Simulation summary

Crystal & Symmetry & measured & Method & Remark & Volume [Å³/atom] \\
\hline
NiBaO3 & P63mc & volume 13.20 Å³/atom (diffraction) & r²SCAN & doubtful & 13.2 \\
HfTi$_4$W & Cmmm & - & GGA-PBEsol & - & 17.3 \\
Ti3CoZn2 & P4/mmm & - & GGA-PBEsol & - & 14.1 \\
YGe$_2$TaO$_8$ & I$\bar{4}$m2 & - & GGA-PBEsol & - & 11.8 \\
CoPdNi$_2$ & R3m & - & r²SCAN & - & 11.9 \\
CsYMnBr6 & P312 & - & r2SCAN+rVV10 & - & 38.5 \\
ZnPb$_3$S$_3$Se & Amm2 & - & GGA-PBEsol & - & 24.0 \\
ordered Sr$_{0.5}$Ca$_{0.5}$O & P4/mmm & - & PET-MAD-S 1.6 (machine-learned potential) & - & 15.7 \\
Ba$_3$Sr$_2$CaO$_6$ & C2 & - & HSE & - & 18.6 \\
HfLi$_2$Au$_2$Hg & Cm & - & r²SCAN & - & 17.9 \\
Sr$_4$NiPd$_3$In$_4$ & Pm & - & GGA-PBEsol & - & 23.7 \\
SnSi$_2$Ge$_6$C & Cm & - & MACE-MPA-0 (machine-learned potential) & - & 21.1 \\